Task: estimate the DFT-HSE06 result for neutral Si on the Ge site (SiGe) in orthorhombic ordered Sn0.25Ge0.125Si0.625 (No. 38) (32-atom supercell).
Answer: calculated widest gap near the Fermi level 0.663 eV and calculated gap between filled and empty levels 0.663 eV

Q: What does r2SCANh give for Nb at the Cr position (NbCr) in C40 chromium disilicide (sublattice concentration 1/9) (remark: doubtful: the k-mesh, or the interpolation on it, may be too coarse)?
A: The calculated widest gap near the Fermi level is 0.550 eV, the calculated gap between filled and empty levels is 0.000 eV, the net spin moment of the cell is 0.250 μB and the largest spin moment on one atom is 0.155 μB.
In experiments on undoped CrSi2 (C40, P6222), the band gap is 0.35 eV (single crystal).

Task: estimate the PBE+D3(BJ) result for trigonal ordered Mo0.5W0.5Se2 (No. 164).
Answer: calculated widest gap near the Fermi level 0.760 eV and calculated gap between filled and empty levels 0.760 eV
As measured, Mo0.5W0.5Se2 (monolayer, P63/mmc) has an optical gap of 1.63 eV (monolayer, 12 K, photoluminescence).

Task: estimate the r2SCAN+D3(BJ)-ATM result for S substituting for Se (next to 1 Cd and 3 Zn) in CdZnSe2 (P3m1) (1 in 18).
Answer: calculated widest gap near the Fermi level 1.259 eV and calculated gap between filled and empty levels 1.259 eV
Experiment gives undoped CdZnSe2 (alloy, F-43m) a band gap of 2.1 eV (experimental value quoted from Adachi's 2009 compilation).

Q: What does LDA+U give for a neutral Co vacancy in layered LiCoO2 (R-3m) (28-atom cell)?
A: The calculated widest gap near the Fermi level is 0.920 eV and the calculated gap between filled and empty levels is 0.215 eV.

Q: What does HSEsol give for HfZr3O8 (Pmm2)?
A: The calculated widest gap near the Fermi level is 5.786 eV and the calculated gap between filled and empty levels is 5.786 eV.

Q: What does DFT-HSE06 give for tetragonal In1 N4 Sc2 Y1 (No. 119)?
A: The calculated widest gap near the Fermi level is 1.793 eV and the calculated gap between filled and empty levels is 1.793 eV.

Task: estimate the DFT-PBE result for trigonal ordered Sc0.5In0.5N (No. 156).
Answer: calculated widest gap near the Fermi level 1.389 eV and calculated gap between filled and empty levels 1.389 eV

Task: estimate the DFT-r2SCAN result for trigonal ordered Cd0.5Zn0.5S0.5Se0.5 (No. 156).
Answer: calculated widest gap near the Fermi level 1.074 eV and calculated gap between filled and empty levels 1.074 eV
Experimentally, Cd0.5Zn0.5S0.5Se0.5 (wurtzite, P63mc) has a band gap of 2.43 eV (film, 300 K, optical transmission).

Task: estimate the mBJ result for triclinic H7 Na5 O18 Se4 (No. 2).
Answer: calculated widest gap near the Fermi level 6.157 eV and calculated gap between filled and empty levels 6.157 eV

Q: What does DFT-PBE give for a neutral O vacancy defect (VO) (site 2 of 8) in monoclinic ordered Mg0.5Zn0.5O (No. 8) (32-atom supercell)?
A: The calculated widest gap near the Fermi level is 1.311 eV and the calculated gap between filled and empty levels is 1.311 eV.
Experimentally, Mg0.5Zn0.5O (alloy) has a band gap of 4.5 eV (film, metastable solid solution).

Task: estimate the r2SCANh result for Bi substituting for S (site 1 of 4) in W3MoS8 (P-6m2) (1 in 24).
Answer: calculated widest gap near the Fermi level 0.314 eV, calculated gap between filled and empty levels 0.000 eV and largest spin moment on one atom 0.177 μB
When Mo0.25W0.75S2 (alloy, P63/mmc) is measured, the optical gap is 1.9 eV (1 layer, reflectance contrast at room temperature).

Task: estimate the DFT-PBE result for C substituting for N (site 3 of 6) in Ga2AlN3 (Cm) (1 in 18) (remark: doubtful: the moment doesn't fit the electron count, so bands are partly filled on this k-mesh).
Answer: calculated widest gap near the Fermi level 2.120 eV and calculated gap between filled and empty levels 0.000 eV
In the lab, Ga2AlN3 (alloy, P63mc) shows a band gap of 4.09 eV (film, photoluminescence peak).

Q: What does DFT-r2SCAN give for In at the Si position (InSi) in tetragonal ordered Ge0.9Si0.1 (No. 119) (sublattice concentration 1/5)?
A: The calculated widest gap near the Fermi level is 0.462 eV and the calculated gap between filled and empty levels is 0.000 eV.

Task: estimate the HSE03 result for a neutral Al vacancy defect (VAl) (site 3 of 3) in rhombohedral Al3 O6 Sc1 (No. 146) (40-atom supercell).
Answer: calculated widest gap near the Fermi level 5.843 eV, calculated gap between filled and empty levels 0.107 eV, net spin moment of the cell 3 μB and largest spin moment on one atom 0.505 μB

Q: What does HSE06@PBE give for C at the N position (CN) (site 2 of 2) in orthorhombic magnesium germanium nitride (12.5% C substitution)?
A: The calculated widest gap near the Fermi level is 1.961 eV, the calculated gap between filled and empty levels is 1.621 eV, the net spin moment of the cell is 1 μB and the largest spin moment on one atom is 0.222 μB.
When MgGeN2 (Pna21) is measured, the band gap is 4.28 eV (film, optical transmittance).